First-principles data

crystal & symmetry & system & measured & functional & remark & result \\
\hline
ordered Zr0.5Ti0.5N & P-6m2 & -1.5% biaxial strain in the (0001) plane & - & PET-MAD-S 1.6 (machine-learned potential) & - & atomic volume 10.5 A^3/atom \\
NdCo4Si2 & P4_2/mnm & - & - & PBE & - & atomic volume 13.6 A^3/atom \\
Ag2CO3 & P2_1/m & -1.6% uniaxial strain along [010] & - & WC & - & electron band mass 0.80 mₑ \\
Ge2Si9C & P3m1 & - & - & PBEsol & - & cell parameter a 3.754 angstrom; unit-cell parameter c 18.49 angstrom; D_calc 3.017 g/cc; mean distance to the closest neighbouring atom 2.250 angstrom \\
rock salt SiC & Fm-3m & - & SiC (phase not stated): formation enthalpy = -65.3 kJ/mol (298 K, marked uncertain) & r²SCAN & doubtful: it includes the strain energy of another functional's geometry & enthalpy of formation 0.48 eV/atom \\
ordered ReSe0.75Te1.25 & Pm & - & - & rev-vdW-DF2 & - & D_calc 9.529 g/cc; mean distance to the closest neighbouring atom 2.593 angstrom; cell parameter a 6.158 angstrom; lattice constant b 3.272 angstrom; unit-cell parameter c 14.01 angstrom; ∠(a, c) of the conventional cell 91.30 deg \\
ScGa2AlS6 & R3 & - & - & LDA & - & D_calc 3.712 g/cc; mean distance to the closest neighbouring atom 2.379 angstrom; cell parameter a 6.141 angstrom; unit-cell parameter c 16.59 angstrom; average of the 6 shortest interatomic distances from the Sc site 2.527 angstrom \\
ordered Mg0.25Cd0.5Zn0.25Se & Amm2 & -3.6% uniaxial strain along [100] & - & PBEsol & - & lowest zone-center optical phonon frequency (negative if imaginary) 30.46 1/cm \\
SiSe2 & C2 & - & SiSe2 (phase not stated): formation enthalpy = -177.6 kJ/mol (single crystal, 298.15 K, fluorine combustion calorimetry) & PBE & doubtful: it includes the strain energy of another functional's geometry & enthalpy of formation -0.28 eV/atom \\
TiWN2 & P-3m1 & at 15 GPa & - & LAK & - & density of states N(E) averaged over approximately EF ± 0.2 eV 0.177 states/eV per atom \\
Hg7S6Se & Imm2 & - & - & PET-OMat-S (machine-learned potential) & - & lowest zone-center optical phonon frequency (negative if imaginary) 20.18 1/cm \\
MgCdHF3 & Cmcm & - & - & optB88-vdW & - & enthalpy of formation -2.45 eV/atom \\
MgCdZn4O6 & P2/m & - & - & PBEsol & without LO-TO splitting & highest optical phonon frequency at Γ 534 1/cm \\
ordered In1.5Al0.5O3 & R3 & +1.6% biaxial strain in the (0001) plane, other dimensions held & - & HSE06@PBE & - & computed direct gap Eg,dir 2.903 eV \\
cubic AlAs & - & - & highest zone-centre phonon = 363 cm⁻¹ (zinc blende, Raman) & PBE+D3 & without LO-TO splitting & highest optical phonon frequency at Γ 359 1/cm \\
CaZrO3 & Pm-3m & on the lattice of CaTiO3 & - & PBE & - & mean distance to the closest neighbouring atom 2.102 angstrom; average of the 6 shortest interatomic distances from the Zr site 1.941 angstrom \\
CoPd2Au2Cu & Pm & -2% biaxial strain in the (001) plane & - & PBEsol & - & computed band-gap energy 0.00 eV \\
fcc Ta & - & - & - & LDA & doubtful: the cell is unstable against strain in DFT & c11 81.12 GPa; c12 276.2 GPa; c44 25.53 GPa \\
FePI & Pmn2_1 & -2% uniaxial strain along [010] & - & r²SCAN & - & strain energy per atom 2.117 meV per atom; stress along the uniaxial loading direction (positive for tension) -1.846 GPa \\
Sr3Zr3In2N2 & P-4m2 & - & - & PET-OMat-S (machine-learned potential) & - & enthalpy of formation -0.54 eV/atom \\
NbW2MoSe8 & Imm2 & +1.5% biaxial strain in the (010) plane & - & GFN1-xTB (tight binding) & - & atomic volume 19.1 A^3/atom \\
ordered Sc0.4In0.2Ga0.4N & R-3m & +1.5% biaxial strain in the (0001) plane & - & PET-MAD-S 1.6 (machine-learned potential) & - & atomic volume 11.0 A^3/atom \\
SnC & P6_3mc & started as P63mc (form 1) & - & r²SCAN & - & computed band-gap energy 1.07 eV \\
CaF2 & Fm-3m & +2% uniaxial strain along [001] & unstrained CaF2 (Fm-3m): smallest direct gap = 12.1 eV (far-UV reflectance) & HSE06@PBE & - & computed direct gap Eg,dir 9.654 eV \\